WSiGe(010) surface (Pmmn), slab thickness = 12.1 Å
functional: LDA
remark: doubtful: it includes the strain energy of another functional's geometry
E_surf: 2.29 J m-2

TaNb3O10 (tantalum niobium oxide) (P1)
functional: WC
remark: doubtful: it includes the strain energy of another functional's geometry
heat of formation: -2.90 eV per atom

ilmenite-type MgGeO3 (R-3), (11-20) surface, 7.4 Å film
functional: MACE-MPA-0 (machine-learned potential)
E_surf: 1.26 J m-2

ZrSnSe2S2, atomically thin sheet
functional: GGA-PBE
remark: doubtful: it includes the strain energy of another functional's geometry
enthalpy of mixing from the two-dimensional end members ZrSnSe4 and ZrSnS4 of the same structure type: 21.01 meV per atom

SnGe5C6 (Cm)
functional: r²SCAN
mean bond length at the Ge site for 4-fold coordination: 1.997 Å

SnS (Pnma), (010) surface, 6.0 Å film
functional: PET-OMAD-S (machine-learned potential)
E_surf: 0.54 J m-2

Hf3Zr3N4 (hafnium zirconium nitride) (Cm)
functional: GGA-PBEsol
density of states N(E) averaged over approximately EF ± 0.4 eV: 0.585 states/eV per atom

Mg3Zn2O5 (magnesium zinc oxide) (C2/m)
functional: LDA
remark: doubtful
direction-averaged hole mass mh (harmonic mean): 1.440 mₑ

Ge5S7Se3 (P3m1), Sb substituting for Se (site 2 of 3), 1 in 12
functional: r2SCAN+D3(BJ)-ATM
density of states N(E) averaged over approximately EF ± 0.4 eV: 0.116 states/eV per atom

cubic GaN, point defect V_Ga⁰, cell size N_atoms = 32
functional: GGA-PBEsol
calculated largest eigenvalue gap in the neighborhood of the Fermi level: 1.282 eV
calculated energy gap between occupied and unoccupied states: 0.290 eV
experiment: undoped GaN (zincblende, F-43m): band gap 3.3 eV (0 K, direct)

MnZnBr4 (manganese zinc bromide) (P2/m), atomically thin sheet, 2-layer
functional: HSE06
maximum site-projected spin moment: 4.541 Bohr magnetons

In2AlAsSb2(11-20) surface (P3m1), slab thickness = 8.8 Å
functional: GGA-PBEsol
ionization energy: 4.82 eV

W3Mo2 (C2/m)
functional: GGA-PBE
density of states N(E) averaged over approximately EF ± 0.2 eV: 0.535 states/eV per atom

GeSiO4(010) surface (P21/c), slab thickness = 4.4 Å
functional: SevenNet-0 (machine-learned potential)
E_surf: 0.78 J m-2

HfSSe (P21/m), atomically thin sheet, 2-layer
functional: HSE06@PBE
calculated lowest direct bandgap: 1.680 eV

CdZnS2 (cadmium zinc sulfide) (R3m), point defect Ga_Zn, sublattice concentration 1/7
functional: revPBE
remark: doubtful: it includes the strain energy of another functional's geometry
energy of substitution: 1.14 eV

Cs2MgCdBr6 (cesium magnesium cadmium bromide) (P-3m1)
functional: GGA-PBEsol
calculated bandgap: 3.24 eV

ScGa3O6 (scandium gallium oxide) (R3)
functional: GGA-PBE
shear modulus (VRH average): 78.23 GPa
Young's modulus (Voigt–Reuss–Hill average): 205.8 GPa
C11: 323.6 GPa
C12: 155.7 GPa
C13: 110.2 GPa
C33: 284.3 GPa

CrSi2 (chromium silicide) (I4/mmm), point defect H_i⁰, cell size N_atoms = 27
functional: GGA-PBE
maximum atomic displacement in the host lattice: 0.159 Å

Bi2InSbTe3Se3 (Cm)
functional: PBEsol+D3
remark: doubtful: the gap is so narrow that the bands may be crossed or inverted
calculated bandgap: 0.09 eV

Hg4SSe2Te (Amm2), Cu substituting for Hg (next to 2 Se and 2 Te), 12.5% Cu
functional: LDA
lattice constant a: 4.239 Å
b-axis lattice constant: 8.512 Å
lattice parameter c: 12.07 Å
average bond length at the dopant site (4 nearest neighbors): 2.416 Å
ΔV/V (per-atom volumes): -4.940 %

Ti3CN2(010) surface (Cmmm), slab thickness = 12.7 Å
functional: GGA-PBEsol
E_vac − EF: 3.47 eV

B1 ZnO, point defect Mg_Zn, sublattice concentration 1/16
functional: GGA-PBE
lattice constant a: 4.333 Å
average bond length at the dopant site (6 nearest neighbors): 2.141 Å
ΔV/V (per-atom volumes): -0.369 %

AlGaPAs (Pmm2), neutral As vacancy, 32-atom cell
functional: GGA-PBEsol
remark: doubtful: the moment doesn't fit the electron count, so bands are partly filled on this k-mesh
total magnetization of the cell: 0.703 Bohr magnetons
maximum site-projected spin moment: 0.050 Bohr magnetons

Nb3CN2 (P-6m2), point defect Mo_Nb (next to 3 C and 3 N), sublattice concentration 1/12
functional: GGA-PBEsol
lattice constant a: 2.953 Å
lattice parameter c: 8.534 Å
average bond length at the dopant site (6 nearest neighbors): 2.207 Å
ΔV/V (per-atom volumes): -0.793 %

TiZrSn2S8 (titanium zirconium tin sulfide) (C2/m)
functional: SCAN
remark: doubtful: it includes the strain energy of another functional's geometry
heat of formation: -0.99 eV per atom

GeO2, (001)-oriented film, ~7 Å thick, outermost Ge replaced by Ti
functional: GGA-PBEsol
E_vac − E_CBM: 3.93 eV

γ-InSe, atomically thin sheet, 1L
functional: LDA
E_vac − E_CBM: 4.74 eV
experiment: InSe (layered, R3m): electron affinity 4.45 eV (few layers)

BaFe2PAs(100) surface (I4mm), slab thickness = 7.8 Å
functional: GGA-PBE
remark: doubtful
mean nearest-neighbour distance: 2.430 Å
film thickness (nucleus to nucleus): 6.145 Å
closest atom–atom distance: 2.134 Å

Ta-Ru-Al compound TaRu2Al (P4/mmm)
functional: GGA-PBEsol
density of states N(E) averaged over approximately EF ± 0.2 eV: 0.235 states/eV per atom
average Fermi velocity: 4.582 10⁵ m/s

TiPtSi2 (titanium platinum silicide), (010)-oriented film, thickness t ≈ 9 Å (ordered-cell indices), Ge substitution at the outermost Si sites
functional: GGA-PBEsol
E_vac − EF: 4.63 eV

In2SeS (Pmn21)
functional: PET-OMat-S (machine-learned potential)
compression modulus: 17 GPa